First-principles data

CuSn4 [Ccce, #68], -2% isotropic strain within the (001) plane by DFT (PBE) (remark: doubtful) => DOS near E_F (about ±0.2 eV) 0.440 states/eV per atom
ZrSnSe4 [P2/m, #10], under 4 GPa by DFT-LDA => DOS near E_F (about ±0.2 eV) 0.240 states/eV per atom
AuSn2 [Fm-3m, #225] by rSCAN => DOS near E_F (about ±0.2 eV) 0.513 states/eV per atom
AgS [C2/c], -2.4% biaxial strain in the (001) plane by DFT-LDA => DOS near E_F (about ±0.2 eV) 0.399 states/eV per atom, average Fermi velocity 5.764 10⁵ m/s, E_strained − E_unstrained 4.170 meV/atom, average in-plane stress (σ_xx + σ_yy)/2 (tensile > 0) -1.457 GPa
VPtS2Se2 [P-3m1] by DFT-LDA => DOS near E_F (about ±0.2 eV) 0.419 states/eV per atom, DOS spin polarization near E_F 11.05 %, largest local spin magnetic moment μ_spin 0.797 μ_B
gallium mononitride [P-6m2, #187] by DFT (r2SCAN) => DOS near E_F (about ±0.2 eV) 0.186 states/eV per atom, average Fermi velocity 4.995 10⁵ m/s, relative energy vs. the wurtzite polymorph 1010 meV/atom
W3Ti2Si4 [C2/m, #12], in the unit cell of W3Zr2Si4 by DFT (PBEsol) => DOS near E_F (about ±0.2 eV) 0.599 states/eV per atom
fcc Ir [Fm-3m] by revTPSS => DOS near E_F (about ±0.2 eV) 0.913 states/eV per atom, average Fermi velocity 7.882 10⁵ m/s, isotropically averaged Drude plasma energy 10.66 eV, bulk resistivity × MFP, directional mean 3.707 10⁻¹⁶ Ω m²; vs experimental value: Ir (Fm-3m): product of resistivity and mean free path 3.8 10⁻¹⁶ Ω m² (film, 295 K, by Fuchs' model, Fuchs-Sondheimer fit of resistivity against thickness)
zinc silicon nitride [P-6m2, #187], under 4 GPa by TPSS => DOS near E_F (about ±0.2 eV) 0.360 states/eV per atom, average Fermi velocity 3.608 10⁵ m/s
ZrVN2 [P4/mmm], on the lattice of ZrNbN2 by DFT-LDA => DOS near E_F (about ±0.2 eV) 0.835 states/eV per atom
BiNbTe2 [P-3m1, #164] by LAK => DOS near E_F (about ±0.2 eV) 0.891 states/eV per atom, average Fermi velocity 3.593 10⁵ m/s
CrB-type HfAl by DFT (r2SCAN) => DOS near E_F (about ±0.2 eV) 0.514 states/eV per atom, average Fermi velocity 5.194 10⁵ m/s, T_m 1854 K; vs experimental value: melting point 2073 K (congruent melting point from the assessed Al-Hf phase diagram)